Within revPBE+D3(BJ), a Br_Se center (site 2 of 6) in BiSb3Se6 in R3m, #160 (4.17% Br doping) is found to have a calculated energy gap between occupied and unoccupied states of 0.000 eV.
MnCoP in P-62m, #189 was studied in DFT (PBE), where its lattice parameter a equals 5.844 Å, its length of lattice vector c equals 3.435 Å, its D_calc equals 7.101 g/cm^3, its mean nearest-neighbor separation equals 2.275 Å and its avg. distance from P to its 9 NNs equals 2.358 Å.
Within DFT (PBE), ordered Na0.5Li0.5S in P3m1, #156 is found to have an enthalpy of formation of -0.86 eV per atom.
Within DFT-LDA, a 2D form of Bi2Te3 (dibismuth tritelluride) in R-3m, #166 (2L) is found to have an electron affinity χ of 4.48 eV. Experiment gives Bi2Te3 (R-3m) an electron affinity of 5.2 eV.
Within EAM (force field), the (110) facet of FeCoPd in I4mm, #107 (5.8-Å-thick slab) is found to have a surface formation energy of 1.79 J/m².
Within HSE06@PBE, BiInS3 in Cm, #8 is found to have a calculated band gap of 1.91 eV. As measured, BiInS3 (Pnma) has a band gap of 1.3 eV (film, 500 nm, optical absorption).
The (111) surface of MoCo3 in Pm-3m (4.1 Å film) was studied in DFT (PBE), where its E_vac − E_F equals 4.95 eV.
Within DFT-LDA, a Va_Te^0 center (next to 3 Sc) in ScGe2SbTe5 in P3m1, #156 (36 atoms per supercell) is found to have a calculated largest energy gap near the Fermi level of 0.573 eV and a calculated energy gap between occupied and unoccupied states of 0.000 eV.
The (100) facet of rutile vanadium(IV) oxide (9.1-Å-thick slab) was studied in DFT (PBEsol) (remark: doubtful), where its mean nearest-neighbor separation equals 1.832 Å, its height difference between the highest and lowest nuclei in the film equals 8.809 Å and its closest atom–atom distance equals 1.749 Å.
Within DFT (PBEsol), the (11-20) facet of GeSb2Se4 in R-3m, #166 (7.7-Å-thick slab) is found to have a calculated band gap of 0.55 eV.
An Al_Zn center in ordered Mg0.6Zn0.4O in R-3m, #166 (1/8 substitution) was studied in MACE-MPA-0 (machine-learned potential), where its ΔE_sub equals -1.87 eV.
Within r2SCAN meta-GGA, Mg substituting for Ag in SrAgAs in P63/mmc (1 in 8) is found to have a ΔE_sub of 0.51 eV.
A Co_Rh center (12-fold site) in Rh3Si2 in P-3m1, #164 (1/18 substitution) was studied in PET-OMat-S (machine-learned potential), where its ΔE_sub equals 0.81 eV.
TiSTe in P3m1, #156 was studied in DFT (PBE), where its calculated band gap equals 0.00 eV.
The (11-20) facet of ordered Cs0.5Rb0.5F in R-3m, #166 (6.3-Å-thick slab) was studied in DFT (PBE), where its VBM depth below vacuum equals 4.96 eV.
An Al_In center in ordered InSb0.5As0.5 in P-4m2, #115 (1/16 substitution) was studied in HSE06 hybrid DFT, where its calculated energy gap between occupied and unoccupied states equals 0.057 eV.